DFT results

When a (113)-oriented Pt$_5$ZnP surface (P4/mmm) is calculated with r2SCAN, the surface formation energy is 1.60 J m⁻². When SrPd$_2$Sb$_2$ (P4/nmm) is calculated with r2SCAN, the volume per atom is 23.5 Å3/atom. When tetragonal PbTiO3 (P4mm) is calculated with r2SCANh, the calculated bandgap is 2.91 eV. We ran r2SCAN on Mn$_2$Fe$_{21}$B$_6$ (Fm$\bar{3}$m) (remark: the magnetic order is undecided) and found that its net spin moment is 1.45 μB/atom. When K$_2$ZrTe$_3$ (P2$_1$/c) is calculated with r2SCAN, the volume per atom is 37.1 Å3/atom. We ran Boltzmann equation in r2SCAN+U+rVV10 on MgO (Fm-3m) and found that its proportion of κ$_{lat}$ due to intermode phonon tunnelling at 300 K (Boltzmann transport, r²SCAN+U) is 0.35 %, its smallest principal value of the lattice thermal conductivity tensor at 300 K from the Boltzmann transport equation with r²SCAN+U is 62.62 W/m·K, its r2SCAN+U Boltzmann-transport phonon thermal conductivity anisotropy factor (highest/lowest direction) at T = 300 K is 1.00, its mean fractional linewidth ⟨Γ/ω⟩ at T = 300 K from the r2SCAN+U phonon Boltzmann equation is 0.66 % and its directionally averaged lattice thermal conductivity κ$_{lat}$ at 300 K from r2SCAN+U with van der Waals corrections is 62.6 W/m·K. When it is measured, the thermal conductivity is 37 W/(m K) (NaCl structure). When a (110)-oriented CsCl-type CoBe surface is calculated with r2SCAN, the surface formation energy is 2.66 J m⁻². When MoOs3 (P63/mmc) is calculated with r2SCAN, the shear modulus is 224 GPa and the elastic modulus (E) is 564 GPa. When AgMgInSe$_3$ (C222) is calculated with r2SCAN, the volume per atom is 27.4 Å3/atom. When rutile GeO2 (P42/mnm) (temperature: 300) is calculated with r2SCAN, the max. principal κ$_L$ (300 K, BTE, r2SCAN) is 62.24 W/m·K, the isotope-pure κ$_{ph}$ at T = 300 K, averaged over directions (BTE, r2SCAN) is 49.36 W/m·K, the 4-phonon to total scattering rate ratio for heat-carrying modes (phonon BTE, r2SCAN, 300 K) is 2.4 %, the cutoff MFP giving half of the total lattice thermal conductivity at 300 K by the BTE with the r2SCAN meta-GGA is 61.9 nm, the κ$_{lat}$ along the a axis at 300 K from the phonon Boltzmann equation in r2SCAN is 39.04 W/m·K and the b-axis κ$_l$ at T = 300 K obtained by solving the BTE with the r²SCAN functional is 39.04 W/m·K. Measurements on GeO2 (P42/mnm) find a thermal conductivity of 52.9 W/(m K) (film, 1100 nm, along c, 300 K, time-domain thermoreflectance). We ran r2SCAN on Au$_3$Al (Pmmn) and found that its bulk modulus B$_0$ is 139 GPa. When Sc4PtGe3 (Pmm2) is calculated with r2SCAN, the E$_{form}$ is -0.99 eV per atom.